TiCo2Al2 [I4mm], -2% uniaxial strain along [100]
functional: DFT-PBEsol
volume: 12 A^3/atom

diamond-cubic Ge [Fd-3m]
functional: PET-OMAD-S (machine-learned potential)
volume: 23 A^3/atom
experiment: volume 22.64 Å³/atom (298 K, diffraction)

ordered GaP<sub>0.2</sub>As<sub>0.8</sub> [I-4]
functional: MACE-MPA-0 (machine-learned potential)
Voigt–Reuss–Hill shear modulus: 37.49 GPa
Young's modulus (Voigt–Reuss–Hill average): 95.43 GPa
second-order elastic constant C<sub>11</sub>: 111.3 GPa
second-order elastic constant C<sub>12</sub>: 44.71 GPa
second-order elastic constant C<sub>13</sub>: 53.27 GPa
second-order elastic constant C<sub>33</sub>: 105.0 GPa

Mo<sub>3</sub>Cr<sub>3</sub>Si<sub>2</sub> [R32], +3% strain applied along the [0001] axis
functional: CHGNet 0.3.0 (machine-learned potential)
strain energy: 5.554 meV/atom
stress along the uniaxial loading direction (positive for tension): 4.505 GPa